Computed values

CaSrKRbSb2 in Pmm2 by GGA-PBEsol => highest zone-centre vibration of the computed cell 190.6 cm⁻¹, energy of mixing from RbKCa2Sb2 and RbKSr2Sb2 in the P4mm structure 9.260 meV/atom
Cd3MgSeTe3 in Amm2 by BEEF-vdW => mean electron mass 0.08 m_e
NiBaSe3 in P6_3/mmc by GGA-PBEsol => density 6.270 g/cm³, mean distance to the nearest neighbour 2.591 Å, lattice constant c 6.147 Å, mean distance from the Se site to its 2 nearest neighbours 2.418 Å
AlSb (aluminum antimonide) in P4_2/mnm, ε_[110] = -1%, uniaxial by PET-MAD-S 1.6+D3(BJ) (machine-learned potential) => volume 30.3 Å³/atom; vs experiment: unstrained AlSb (F-43m): volume = 28.86 Å³/atom (diffraction)
AuRb5I4 in I4/mmm by PET-MAD-S 1.6+D3(BJ) (machine-learned potential) (remark: without LO-TO splitting) => top optical phonon 98 cm-1
Ni2P in Fm-3m by r²SCAN => energy of formation -0.52 eV/atom; vs experiment: Ni2P (P-62m): formation enthalpy = -44 kcal/mol, or -0.636 eV/atom (298 K)
B1 sodium bromide, ε_[110] = +1%, uniaxial by PET-OMAD-S+D3(BJ) (machine-learned potential) => volume 24.6 Å³/atom; vs experiment: unstrained NaBr (Fm-3m): volume = 26.64 Å³/atom (diffraction)
CaMgGa3 in I-4m2 by HSE12 (remark: without LO-TO splitting) => top optical phonon 262 cm-1
Zn4Ag2Rh in I4/mmm by PBEsol+DMFT => largest lasting moment of a d shell in the paramagnet 0.049 μB, largest instantaneous moment of a d shell 1.046 μB, mass enhancement of the quasiparticles 1.035
Al2GaSb3 in C222 by r²SCAN => density 4.611 g/cm³, mean distance to the nearest neighbour 2.668 Å, lattice constant a 6.169 Å, lattice constant b 18.51 Å, lattice constant c 6.170 Å, mean distance from the Sb site to its 4 nearest neighbours 2.671 Å
TaMgN2 in I4_1/amd by r²SCAN => energy of formation -1.29 eV/atom
Ni2FeMn3 in P4/mmm, +3% (110) biaxial strain, out-of-plane dimension fixed by MEAM (force field) => lowest optical phonon at the zone centre (negative if imaginary) 117.5 cm⁻¹
ZrNbRe2 in P4/mmm, +2.25% shear strain between [100] and [001] by HSEsol (remark: without LO-TO splitting) => top optical phonon 299 cm-1
Nb2Ti2CN3 in Imm2 by PET-OMat-S (machine-learned potential) => shear modulus (Hill average) 150.1 GPa, Young's modulus (Hill average) 379.6 GPa, Poisson's ratio (Hill average) 0.264, longitudinal speed of sound in a polycrystal 8.406 km/s, transverse speed of sound in a polycrystal 4.759 km/s, elastic Debye temperature 719.4 K
ZrHfGe in P4/nmm by r2SCAN+D3(BJ)-ATM => density of states within about 0.2 eV of the Fermi level 0.579 states/eV per atom
BaKAs in F-43m by PBEsol+D3(BJ) (remark: doubtful) => hole mass (harmonic mean over directions) 1.088 m_e
kutnohorite MnCaC2O6 by DD-RSH-CAM => largest spin moment on one atom 4.588 μB
Mo2W in P-1, ε_biax = -1.5% in the (010) plane by PET-MAD-S 1.6 (machine-learned potential) => energy relative to the unstrained cell 8.506 meV/atom, mean in-plane stress, positive in tension -5.726 GPa
Mn3V6Ti2Hf in Immm by WC => density of states within about 0.4 eV of the Fermi level 1.046 states/eV per atom
Ga2AlInAs4 in Amm2 by DFT-LDA => volume 23.5 Å³/atom
Au3RhHf2 in P4mm, ε_[110] = -1%, uniaxial by TM => volume 17.3 Å³/atom
Ti in P6/mmm, +0.75% uniaxial strain along [0001] by SCAN => density of states within about 0.2 eV of the Fermi level 0.862 states/eV per atom, mean Fermi velocity 2.330 10⁵ m/s, energy relative to the unstrained cell 0.482 meV/atom, uniaxial stress, positive in tension 1.886 GPa
MoV2TiN4 in P3m1 by BLYP (remark: doubtful: it includes the strain energy of another functional's geometry) => energy of formation -0.88 eV/atom
BaLaCu2Zn2 in P-3m1 by GGA-PBEsol => bulk modulus 49 GPa
PtRhTa in P6_3/mmc by PET-OMat-S (machine-learned potential) => elastic constant C44 43.20 GPa, Poisson's ratio (Hill average) 0.382, longitudinal speed of sound in a polycrystal 4.438 km/s, transverse speed of sound in a polycrystal 1.938 km/s, elastic Debye temperature 258.4 K
PbGeP2 in I-42d by HSE => theoretical band gap 0.29 eV
B2AsSb in P-4m2, under uniaxial strain of -2.25% in the [001] direction, other dimensions fixed by DD-r2SCANH => theoretical band gap 1.18 eV
NiZn3Ru4P4 in P-43m by BEEF-vdW => energy of formation -0.15 eV/atom
Ga2AgLiSe4 in I-4 by GGA-PBEsol => lowest optical phonon at the zone centre (negative if imaginary) 42.26 cm⁻¹
Zr2Hg3Cs2S8 in P-1 by HSE => volume 31.4 Å³/atom
Ta2ZrMoSi2 in Fmm2 by GGA-PBEsol => bulk modulus 205 GPa
ZnAg2SiTe4 in I-4 by GGA-PBEsol => hole mass (harmonic mean over directions) 0.158 m_e, shear modulus (Hill average) 18.06 GPa, Young's modulus (Hill average) 48.44 GPa, elastic constant C11 67.88 GPa, elastic constant C12 42.85 GPa